Computed values

When Fe24AsS23 (P4mm) is calculated with derived from a Pourbaix diagram (r2SCAN, with tabulated energies of ions and oxides), the maximum Pourbaix decomposition energy per Fe atom at pH 0 from −0.2 to 0.2 V is 0.88 eV.
When Hf3Au8In13 (R3m) is calculated with r²SCAN, the formation energy is -0.37 eV/atom.
We ran r²SCAN on Ba5CAs2 (I4/m) and found that its formation energy is -0.79 eV/atom.
When TaV2O6 (Pc) is calculated with r2SCAN+U, the volume per atom is 10.7 Å3/atom.